Calculated properties

Pb₂SSe(100) surface (P4/nmm), d_slab = 6.4 Å; DFT (r2SCAN); computed bandgap energy 0.9 eV [experiment: bulk PbS0.5Se0.5 (alloy, Fm-3m): band gap 0.33 eV (300 K)]
pyrite-type magnesium difluoride(001) surface, d_slab = 9.9 Å; HSE06@PBE; computed bandgap energy 7.9 eV [experiment: bulk MgF2 (P42/mnm): band gap 12.4 eV (reflectance)]
hafnium tungsten nitride HfWN₂ (P-6m2), (11-20) surface, d_slab = 5.5 Å; DFT-PBEsol; computed bandgap energy 0.0 eV
6R-PbI2 (R-3m), sheet, 2 layers; PBE+D3(BJ); computed bandgap energy 2.5 eV [experiment: PbI2 (P63mc): optical gap 2.58 eV (nanostructure, 3 layers, 3 nm, 4 K, exciton photoluminescence peak wavelength)]